Calculated properties

## Pb₄Sn₃Se₇ (R3m, #160)
MS0 results
remark: doubtful: the gap is so narrow that the bands may be crossed or inverted
calculated min. direct gap: 0.054 eV

## Ge₃Cl₈ (F-43c, #219)
rVV10 results
calculated min. direct gap: 2.866 eV

## SiBi4Te7 (P-3m1), -0.75% biaxial strain in the (0001) plane
hybrid DFT (HSE06) results
calculated min. direct gap: 0.974 eV

## CBrN (Pmmn, #59)
HSE06+D3(BJ) results
calculated min. direct gap: 6.174 eV

## C₁₀H₂I₂O₂S₂ (P2₁/c, #14)
rVV10 results
calculated min. direct gap: 0.855 eV

## C₃₄H₂₆ (P-1, #2), at 1.5 GPa
TM results
calculated min. direct gap: 1.875 eV

## Si₄SO₇ (R3, #146)
hybrid DFT (HSE06) results
calculated min. direct gap: 4.374 eV

## TaNbO₅ (P4/nmm, #129)
DFT (r2SCAN) results
calculated min. direct gap: 3.131 eV

## MgAg₂SnS₄ (P-42m, #111)
DFT (PBEsol) results
calculated min. direct gap: 0.424 eV

## SO₃ (sulfur(VI) oxide) (P-42₁c, #114), at 2 GPa
HSEsol results
calculated min. direct gap: 7.575 eV

## ZnAs₂Te (R3m, #160), +1% biaxial strain in the (0001) plane
rev-vdW-DF2 results
calculated min. direct gap: 0.728 eV

## TiSn₄S₈Se₂ (C2/m, #12)
vdW-DF2 results
calculated min. direct gap: 0.699 eV

## K₂NaZrOF₅ (I4mm, #107)
hybrid DFT (HSE06) results
calculated min. direct gap: 6.734 eV

## NaIn₂Br₃ (Immm, #71)
DFT (r2SCAN) results
calculated min. direct gap: 2.004 eV

## Pb₂Zn₂SeTe₃ (P-4m2, #115), on the lattice of Cd2Zn2SeTe3
AM05 results
calculated min. direct gap: 0.764 eV

## Ag₂GeS₃ (Cmc2₁, #36), +2.4% biaxial strain in the (100) plane, other dimensions held
GW (G0W0@r2SCAN) results
calculated min. direct gap: 1.703 eV
experimental value: unstrained Ag2GeS3 (Cmc21): smallest direct gap 2.13 eV (powder, UV-vis diffuse reflectance)

## In₂Si₂O₇ (indium pyrosilicate) (P2₁/m, #11), +1.5% uniaxial strain along [100]
optB88-vdW results
calculated min. direct gap: 2.495 eV

## CsInS₂ (R-3m, #166)
DFT-LDA results
calculated min. direct gap: 1.708 eV

## CsAlS2 (C2/c)
DFT (r2SCAN) results
calculated min. direct gap: 4.111 eV

## C5H10F6N2O4S2 (P21/c)
HSE06+D3(BJ) results
calculated min. direct gap: 7.615 eV

## GeI₃F (Pnma, #62), at 4.5 GPa
B3PW91 results
calculated min. direct gap: 3.058 eV

## AgYS2O8 (C2/m), on the lattice of AgInS2O8
r2SCAN0 results
calculated min. direct gap: 6.692 eV
median optical excitation energy: 14.78 eV

## In₂Al₄AsPSb₄ (Cm, #8), +3.38% shear strain between [001] and [010]
hybrid DFT (HSE06) results
calculated min. direct gap: 0.204 eV

## cubic barium metatitanate (Pm-3m, #221), -1.6% biaxial strain in the (001) plane
hybrid DFT (HSE06) results
calculated min. direct gap: 3.281 eV
experimental value: unstrained BaTiO3 (Pm-3m): band gap 3.41 eV (thermal gap from high-temperature equilibrium conductivity (above 600 C), conductivity minimum vs PO2)

## Sn₃Si₂GeN₈ (Cm, #8), at 10 GPa
DFT (PBEsol) results
calculated min. direct gap: 1.363 eV

## CdN3 (P21/c)
HSE06+D3 results
calculated min. direct gap: 2.405 eV

## SrCaV₂O₇ (C2, #5), on the lattice of CaCdV2O7
r2SCANh results
calculated min. direct gap: 4.825 eV

## Sn₂As₂Te₅ (P-3m1, #164), -1.5% biaxial strain in the (0001) plane, other dimensions held
TASK results
calculated min. direct gap: 0.268 eV

## SiI₃At (Pmn2₁, #31), at 4 GPa
HSE06+D3 results
calculated min. direct gap: 2.269 eV
direction-averaged hole mass mh (harmonic mean): 0.656 mₑ

## CdIn₂GeP₄ (I-42m, #121)
hybrid DFT (HSE06) results
calculated min. direct gap: 1.536 eV

## Ba₂GaO₃Br (P4/nmm, #129), at 3 GPa
DFT (PBEsol) results
calculated min. direct gap: 2.196 eV

## K₂PdSe₂ (Cmc2₁, #36), on the lattice of K2PdS2
DFT (r2SCAN) results
calculated min. direct gap: 1.607 eV